DFT results

Cu6In3Al2GaO12 (P-31m), +2% biaxial strain in the (0001) plane, other dimensions held
functional: PBE
mean nearest-neighbour (NN) spacing: 1.935 Å
minimum first-shell distance around Al: 2.035 Å
longest center-to-vertex distance in the Al coordination polyhedron: 2.035 Å

SnGe3 (P-4m2), Pmm2 ordered phase
functional: PBE
atomic volume: 26.9 Å³ per atom

Pb2SnTiO6 (Amm2), +1% biaxial strain in the (001) plane, other dimensions held
functional: PET-OMAD-S (machine-learned potential)
elastic strain energy: 2.646 meV per atom
average in-plane stress (σxx + σyy)/2 (tensile > 0): 3.152 GPa

Cu8O2SeS (F-43m), (001) plane strained biaxially by -3%
functional: PBEsol
D_calc: 5.562 g/cm3
mean nearest-neighbour (NN) spacing: 1.888 Å
minimum first-shell distance around O: 1.808 Å
longest center-to-vertex distance in the O coordination polyhedron: 1.860 Å
lattice strain perpendicular to the (001) planes: 5.563 %

CaZn2S2Te (Imm2)
functional: PBEsol
direction-averaged hole mass mh (harmonic mean): 0.836 m_e

Fe2PtNi9 (P4/mmm)
functional: PBE
atomic volume: 11.5 Å³ per atom

GeSnSi4N8 (P1), uniaxial [100] strain of +1.2%
functional: GFN1-xTB (tight binding)
computed Eg^dir: 2.527 eV

InAlO3 (R3c)
functional: PBE
B0: 167 GPa

CuZnFe4O8 (R3m)
functional: r2SCAN
magnetization M: 0.79 μ_B/atom
experiment: Cu0.5Zn0.5Fe2O4 (alloy, Fd-3m): saturation moment per atom 0.671 μB

CaCu5 (P6/mmm), (11-20) plane strained biaxially by +1%
functional: PBE
electronic DOS in a window of about ±0.2 eV centered on the Fermi energy: 0.420 states/eV per atom

Zn3S2Se (P3m1), at 3 GPa
functional: PBEsol
atomic volume: 19.5 Å³ per atom

SnO2 (P6_3/mmc)
functional: r2SCAN
computed Eg^dir: 2.414 eV
experiment: SnO2 (P42/mnm): band gap 3.6 eV (300 K, optical)

SnSi2O6 (C2)
functional: HSE06@PBE
computed Eg^dir: 5.256 eV

InGa3B2N6 (P3m1)
functional: PBEsol
direction-averaged hole mass mh (harmonic mean): 0.717 m_e

B1 TiC
functional: PBE
remark: without LO-TO splitting
highest optical phonon frequency at Γ: 516 cm⁻¹

Cu4VNi3O8 (R-3m)
functional: PBE+U
a-axis length: 5.996 Å
c: 15.13 Å